| formula | symmetry | system | method | remark | result | measured |
|---|---|---|---|---|---|---|
| PbTiSr2O6 | Fm-3m | - | PBE | - | density ρ 6.306 g/cm^3; mean NN distance 2.168 Å; unit cell dimension a 8.215 Å; average Sr-site bond length (12 nearest neighbors) 2.906 Å | - |
| HoCs3Br6 | Fm-3m | - | PBEsol | - | density ρ 3.864 g/cm^3; mean NN distance 3.117 Å; unit cell dimension a 12.15 Å; average Ho-site bond length (6 nearest neighbors) 2.748 Å | - |
| Ti4S7Se | R3m | - | PBE | - | density ρ 3.397 g/cm^3; mean NN distance 2.406 Å; unit cell dimension a 7.021 Å; lattice constant c 17.00 Å; average Ti-site bond length (6 nearest neighbors) 2.453 Å | - |
| ordered Sn0.25Ge0.75Se | Cmmm | - | PBE | - | density ρ 5.678 g/cm^3; mean NN distance 2.844 Å; unit cell dimension a 8.157 Å; cell length b 11.51 Å; lattice constant c 4.064 Å; average Se-site bond length (6 nearest neighbors) 2.879 Å | - |
| NbBiSr2Se6 | P4/mmm | - | PBE | - | density ρ 5.176 g/cm^3; mean NN distance 2.797 Å; unit cell dimension a 5.351 Å; lattice constant c 10.65 Å; mean radius of the first coordination shell around the selenium site 2.643 Å | - |
| In3Lu | Pm-3m | - | PBE | doubtful | density ρ 8.794 g/cm^3 | - |
| Sn6Cr2Ti | C222 | - | PBE | doubtful | density ρ 7.529 g/cm^3; mean NN distance 2.951 Å; unit cell dimension a 5.426 Å; cell length b 9.265 Å; lattice constant c 7.582 Å; mean radius of the first coordination shell around the tin site 3.190 Å | - |
| GeAsO3 | Fm-3m | - | PBEsol | - | density ρ 5.632 g/cm^3; mean NN distance 2.040 Å; unit cell dimension a 7.726 Å; average Ge-site bond length (12 nearest neighbors) 2.733 Å | - |
| zinc-blende ZnS | F-43m | - | r2SCAN | - | density ρ 4.140 g/cm^3; mean NN distance 2.333 Å; unit cell dimension a 5.387 Å; shortest Zn nearest-neighbor distance 2.333 Å | density = 4.087 g/cm³ (cubic, 298 K), a = 5.41 Å (quoted from Landolt-Börnstein) |
| TlGaSeTe | P-6m2 | - | r²SCAN+D3(BJ) | - | density ρ 6.482 g/cm^3; mean NN distance 2.632 Å; unit cell dimension a 4.102 Å; lattice constant c 16.90 Å; average Tl-site bond length (4 nearest neighbors) 2.745 Å | - |
| pyrite-type IrO2 | - | - | PBEsol | - | density ρ 12.95 g/cm^3; mean NN distance 1.990 Å; unit cell dimension a 4.863 Å; average Ir-site bond length (6 nearest neighbors) 1.990 Å | IrO2 (tetragonal, P42/mnm): density = 11.7 g/cm³ (298 K) |
| ZnHgMgTe3 | P3m1 | - | PBE | - | density ρ 5.538 g/cm^3; mean NN distance 2.766 Å; unit cell dimension a 4.559 Å; lattice constant c 11.21 Å; average Mg-site bond length (4 nearest neighbors) 2.804 Å | - |
| Hg5In3O4 | Cm | - | PBEsol | - | density ρ 9.208 g/cm^3; mean NN distance 2.194 Å; unit cell dimension a 6.193 Å; cell length b 7.626 Å; lattice constant c 11.20 Å; conventional unit-cell parameter β 105.7 degrees | - |
| Mg3O2Se | P-3m1 | - | r2SCAN | - | density ρ 4.027 g/cm^3; mean NN distance 2.283 Å; unit cell dimension a 3.285 Å; lattice constant c 8.115 Å; average Mg-site bond length (6 nearest neighbors) 2.338 Å | - |
| In2PCl | P-6m2 | under 8 GPa pressure | rev-vdW-DF2 | - | density ρ 5.812 g/cm^3; mean NN distance 2.695 Å; minimum first-shell coordination distance d_min of In 2.632 Å; maximum first-shell bond length around indium 2.759 Å; change in cell volume -37.38 % | - |
| ScIn6BN8 | P-42m | - | PBEsol | - | density ρ 6.479 g/cm^3; mean NN distance 1.974 Å; unit cell dimension a 4.776 Å; lattice constant c 9.626 Å; average Sc-site bond length (4 nearest neighbors) 2.095 Å | - |
| Mn2BaSb2 | I4/mmm | - | PBEsol | - | density ρ 6.438 g/cm^3; mean NN distance 2.836 Å; unit cell dimension a 4.301 Å; lattice constant c 13.69 Å; average Sb-site bond length (4 nearest neighbors) 2.653 Å | a = 4.397, c = 14.33 Å (tetragonal ThCr2Si2-type, single crystal, 300 K, single-crystal XRD) |
| NaCl-type CdS | - | - | PBE | - | density ρ 5.754 g/cm^3; mean NN distance 2.752 Å; unit cell dimension a 5.504 Å; average Cd-site bond length (6 nearest neighbors) 2.752 Å | a = 5.464 Å (powder); CdS (hexagonal, P63mc): density = 4.82 g/cm³ (298 K) |
| rock-salt InN | Fm-3m | - | PBE+D3(BJ) | - | density ρ 8.400 g/cm^3; mean NN distance 2.335 Å; unit cell dimension a 4.670 Å; shortest In nearest-neighbor distance 2.335 Å | InN (P63mc): density = 6.88 g/cm³ |
| cubic NbSrO3 | - | -1.5% uniaxial strain parallel to [110] | PBE | - | density ρ 5.690 g/cm^3; mean NN distance 2.187 Å; minimum first-shell coordination distance d_min of O 2.024 Å; maximum first-shell bond length around oxygen 2.036 Å; average transverse strain 0.503 % | - |
| Ni2CoFe3P3 | Amm2 | - | PBE | - | density ρ 7.301 g/cm^3; mean NN distance 2.226 Å; unit cell dimension a 3.445 Å; cell length b 10.02 Å; lattice constant c 5.756 Å; average Fe-site bond length (11 nearest neighbors) 2.551 Å | - |
| GaSc2 | P6_3/mmc | - | r2SCAN | - | density ρ 4.335 g/cm^3; mean NN distance 2.869 Å; unit cell dimension a 4.805 Å; lattice constant c 6.117 Å; average Ga-site bond length (11 nearest neighbors) 3.040 Å | - |
| ordered HfS1.75Se0.25 | Pm | - | PBE+D3(BJ) | - | density ρ 6.343 g/cm^3; mean NN distance 2.544 Å; unit cell dimension a 6.259 Å; cell length b 3.615 Å; lattice constant c 11.77 Å; conventional unit-cell parameter β 90.04 degrees | - |
| ScGa3Al2P6 | P3m1 | - | PBEsol | - | density ρ 3.245 g/cm^3; mean NN distance 2.377 Å; unit cell dimension a 3.874 Å; lattice constant c 19.44 Å; average P-site bond length (4 nearest neighbors) 2.394 Å | - |